Simulation summary

compound; symmetry; case; theory; remark; result; experiment
Ca₂AuGa(010); Amm2; 6.1-Å-thick slab; HSE06 hybrid DFT; -; work function Φ 3.19 eV; -
BiSBr; P2₁/m; sheet, layer count 5; TASK; -; ionization potential 6.79 eV; -
CdZnTe2; P-4m2; Hg substituting for Zn, 1 in 8; PET-OMat-S (machine-learned potential); -; substitution energy E_sub 0.64 eV; -
CdSiP₂ chalcopyrite; -; platinum incorporated on the cadmium sublattice (Pt(Cd)), on 1 of 10 sublattice sites; DFT (PBEsol); -; "calculated width of the largest electronic gap close to EF 0.447 eV; calculated occupied-unoccupied gap 0.447 eV"; undoped CdSiP2 (chalcopyrite, I-42d): band gap 2.2 eV (298 K)
Fe₆Co₃Pt₄Ni₃; Cmmm; gallium incorporated on the cobalt sublattice (Ga(Co)) (next to 8 Fe and 4 Pt), on 1 of 6 sublattice sites; r2SCAN meta-GGA; -; "unit cell dimension a 7.488 Å; b lattice parameter 7.283 Å; lattice parameter c 7.396 Å; average of the 12 shortest interatomic distances from the doping site 2.679 Å; lattice volume change on a per-atom basis 0.510 %"; -
ZrS₂; R-3m; sheet, layer number N = 1; DFT-LDA; -; ionization potential 6.49 eV; ZrS2 (P-3m1): ionisation energy 6.9 eV (single crystal, (001) face, photoemission threshold)
SiN2; Pa-3; (001) surface, 6.7 Å film; HSEsol; -; "absorbed-to-incident intensity ratio I_abs/I0 at 589 nm (free-standing film) 0.000 %; absorbed-to-incident intensity ratio I_abs/I0 at 193 nm (free-standing film) 3.771 %"; -
Zr₂Ta₄C₅Si; Pm; -; r2SCAN+SOC; -; DOS within ~0.4 eV of EF 0.291 states/eV per atom; -
LiLaRhSi₂; F222; -; DFT (PBEsol); doubtful: it relaxed to a cell whose proportions differ from the given one's by over 8%; average volume per atom 17.4 Å3/atom; -
HfRuPdGa; I-4m2; (100) surface, 6.3 Å film; r2SCAN meta-GGA; -; "mean nearest-neighbor separation 2.662 Å; film thickness (nucleus to nucleus) 4.438 Å; separation of the closest pair of atoms 2.624 Å"; -
NiAs-type AlP; -; iridium incorporated on the aluminum sublattice (Ir(Al)), on 1 of 24 sublattice sites; r2SCAN meta-GGA; -; DOS within ~0.4 eV of EF 0.122 states/eV per atom; -
FeAl₆; Cmcm; -; DFT (PBEsol); -; DOS within ~0.4 eV of EF 0.338 states/eV per atom; -